LuYN2 [P4/mmm] by r2SCAN+rVV10 → calculated electronic band gap 0.39 eV
Na4GeO4 [I-42m] by DFT-HSE06 → calculated electronic band gap 4.56 eV
NaAgAl2Te4 [I-4] by DFT-HSE06 → calculated electronic band gap 2.44 eV
OsAsSe [P213] by DFT-PBE → calculated electronic band gap 0.00 eV
double perovskite BYNO by r2SCANh → calculated electronic band gap 4.38 eV [experiment: band gap 3.8 eV (powder, diffuse reflectance)]
lutetium hydroxide (Lu(OH)3) [P63/m] by DFT-HSE06 → calculated electronic band gap 5.49 eV
Sr2ZnZrO5 [Ima2] by DFT-HSE06 → calculated electronic band gap 4.51 eV
RhPd2PtZn4 [I4/mmm] by DFT-r2SCAN → calculated electronic band gap 0.00 eV
cubic lead scandium tantalate [Fm-3m] by DFT-HSE06 → calculated electronic band gap 3.65 eV
CsSiCl3 [Pm-3m] by DFT-HSE06 → calculated electronic band gap 0.08 eV
Cu2Mn3O8 [C2/m] by DFT-r2SCAN → calculated electronic band gap 0.66 eV
TlInO2F2 [F222] by DFT-r2SCAN → calculated electronic band gap 0.87 eV